Simulation summary

When PdNi4Zn5 (P4/mmm) is calculated with GGA-PBEsol (remark: without LO-TO splitting), the highest zone-center phonon is 259 cm-1.
When BaGeAs2O8 (C2/m) is calculated with r2SCAN+D3(BJ) (remark: without LO-TO splitting), the highest zone-center phonon is 937 cm-1.
When K₂NaLiSSe (Pmm2) (-1% isotropic strain within the (100) plane) is calculated with GGA-PBEsol (remark: without LO-TO splitting), the highest zone-center phonon is 303 cm-1.
When Ga3AlPAs3 (P3m1) (-2% biaxial strain in the (0001) plane) is calculated with r²SCAN (remark: without LO-TO splitting), the highest zone-center phonon is 393 cm-1.
Measurements on BiSbTe3 (alloy, R-3m) find a highest zone-centre phonon of 155.5 cm⁻¹ (Raman). When BiSbTe3 (P21/m) is calculated with GGA-PBEsol (remark: without LO-TO splitting), the highest zone-center phonon is 163 cm-1.
When Cs₂TlVSe₄ (I4̄2m) (at 0.5 GPa) is calculated with GGA-PBEsol (remark: without LO-TO splitting), the highest zone-center phonon is 383 cm-1.
We ran GGA-PBEsol on TaIrSi (F-43m) (remark: without LO-TO splitting) and found that its highest zone-center phonon is 289 cm-1.
We ran MACE-MPA-0+D3(BJ) (machine-learned potential) on Sr₃SSe₂ (P3̄m1) (remark: without LO-TO splitting) and found that its highest zone-center phonon is 232 cm-1.
When BaMgTe₂ (R3̄m) is calculated with LDA (remark: without LO-TO splitting), the highest zone-center phonon is 212 cm-1.
We ran GGA-PBEsol on CdHfZn (I4mm) (remark: without LO-TO splitting) and found that its highest zone-center phonon is 176 cm-1.
We ran r²SCAN on Sc₃C₂ (P3̄m1) (at 5 GPa) (remark: without LO-TO splitting) and found that its highest zone-center phonon is 626 cm-1.
When Mn₂B₂Si (Cmmm) is calculated with LDA (remark: without LO-TO splitting), the highest zone-center phonon is 974 cm-1.
When ScAg₂Si₂ (I4/mmm) is calculated with r²SCAN (remark: without LO-TO splitting), the highest zone-center phonon is 534 cm-1.
We ran GGA-PBEsol on Al₂CO (I4̄2d) (remark: without LO-TO splitting) and found that its highest zone-center phonon is 804 cm-1.
When ZnO (P63mc) is measured, the highest zone-centre phonon is 552 cm⁻¹ (the silent B1 mode, at 10 K, by inelastic neutron scattering, on a single crystal). When wurtzite ZnO (P63mc) is calculated with LDA (remark: without LO-TO splitting), the highest zone-center phonon is 552 cm-1.
We ran GGA-PBEsol on MnAlGe (Pnma) (on the lattice of MnAlSi) (remark: without LO-TO splitting) and found that its highest zone-center phonon is 491 cm-1.